Computed values

MgTaCu4 [F-43m], (001)-plane biaxial strain: +1.5% by sX-LDA -> theoretical band gap 0.00 eV
CuAuLi8 [I41/a], (001)-plane biaxial strain: +1% by HSE06 -> theoretical band gap 0.00 eV
La4GeSi3 [Pmm2], +1.5% (001) biaxial strain, out-of-plane dimension fixed by r2SCAN -> theoretical band gap 0.00 eV
NbVSe4 [Pm] by HSE06+D3(BJ) -> theoretical band gap 0.36 eV
Ba4ZrTaRu2O12 [R-3m], +1% biaxial strain in the (0001) plane, other dimensions held by r²SCAN+D3(BJ) -> theoretical band gap 0.00 eV
ScSnN2 [P4/mmm] by TM -> theoretical band gap 0.00 eV
CuS2C2O6F6 [P-1] by rev-vdW-DF2 -> theoretical band gap 0.19 eV
C6H4F8N2O6 [P-1], +1.6% (100) biaxial strain, out-of-plane dimension fixed by evGW@r²SCAN -> theoretical band gap 10.52 eV
V7Ru [I4/mmm] by r2SCAN -> theoretical band gap 0.00 eV
α-Sn [Fd-3m] by r2SCAN -> theoretical band gap 0.00 eV [expt.: band gap 0 eV (at an unstated temperature)]
1T-TiS2, +2% [0001] uniaxial strain by sX-LDA -> theoretical band gap 0.41 eV [expt.: unstrained TiS2 (1T, P-3m1): band gap 0.17 eV]
KTaI6 [C2/m] by PBE0 -> theoretical band gap 2.45 eV
monteponite (CdO), +2% (001) biaxial strain, out-of-plane dimension fixed by HSE06 (remark: doubtful) -> theoretical band gap 0.72 eV [expt.: CdO (Fm-3m): optical gap 2.29 eV (polycrystal, direct, Burstein-shifted, electron concentration 0.9 to 1.6e20 cm-3, photocurrent quantum yield spectra)]
N3Cl [Cmc21], at 4 GPa by HSE06+D3 -> theoretical band gap 3.54 eV
SrTiV2O8 [P-3m1], (11-20)-plane biaxial strain: +3.6% by DD-r²SCANH -> theoretical band gap 4.44 eV
CsKOsO4 [I-4], keeping the CsRbOsO4 lattice by BLYP -> theoretical band gap 1.13 eV
Cs2RbIrF6 [I4/m] by HSE06 -> theoretical band gap 4.75 eV
Co4Ga [I4/m], without spin polarization by PBEsol+SOC -> theoretical band gap 0.00 eV
Pb5SnS5Se [P3m1] by LDA (remark: doubtful: the gap is so narrow that the bands may be crossed or inverted) -> theoretical band gap 0.06 eV
Ag2B2S3Se [C2], C2 ordering, 46% unlike pairs by DD-PBE0 (remark: doubtful: a label or description may not fit the structure that was computed) -> theoretical band gap 2.60 eV
Ge7S5Se2 [R-3m] by r2SCAN -> theoretical band gap 0.00 eV
Ruddlesden–Popper K2SrTa2O7, uniaxially strained by -3% along [110], zero transverse strain by DD-RSH-CAM -> theoretical band gap 5.18 eV [expt.: K2SrTa2O7 (I4/mmm): optical gap 3.8 eV (roughly, at an unstated temperature, by diffuse reflectance, on a powder)]
L10 PtFe [P4/mmm], +1.6% biaxial strain in the (001) plane, other dimensions held by PBEsol (remark: not the ground state) -> theoretical band gap 0.00 eV
KErS2 [P63/mmc] by HSE06 -> theoretical band gap 3.26 eV